DFT results

Formula; Space group; System; Functional; Result; measured
ordered Mg0.6Cd0.2Hg0.2S0.2Se0.8; Pm, No. 6; biaxially strained by -1.2% in the (001) plane; HSE06@PBE; computed band gap 1.55 eV; -
O5VW; Pmm2, No. 25; -; PET-OMat-S (machine-learned potential); "shear modulus (Hill average) 70.31 GPa; Young's modulus (Hill average) 183.6 GPa; Poisson's ratio (Hill average) 0.305; longitudinal speed of sound in a polycrystal 6.696 km/s; transverse speed of sound in a polycrystal 3.545 km/s; elastic Debye temperature 497.3 K"; -
CoH4LiO4; P-1, No. 2; -; HSE06; computed band gap 4.36 eV; -
Al3O6Sc; R3, No. 146; -; PBEsol; electron effective mass 2.41 m_e; -
Ga2AlN3; P63mc; -; SevenNet-0 (machine-learned potential); bulk modulus 187 GPa; -
BaMn2P2; I4/mmm, No. 139; -; r²SCAN; magnetic moment 0.68 μB/atom; -
zinc-blende AsIn; -; -; GFN1-xTB (tight binding); volume 28.2 Å³/atom; volume = 27.79 Å³/atom (diffraction)
TiRuO4; P21/c; -; PBEsol; volume 9.5 Å³/atom; -
Ba2OS; P3m1; -; MACE-MPA-0 (machine-learned potential); volume 34.8 Å³/atom; -
BaPt2Se3; P41212, No. 92; -; PBE; formation energy -0.89 eV/atom; -
HfGeCSi; P3m1; -; PBEsol; formation energy -0.10 eV/atom; -
Ba2FeVO6; Pmm2; -; PBE; computed band gap 0.00 eV; -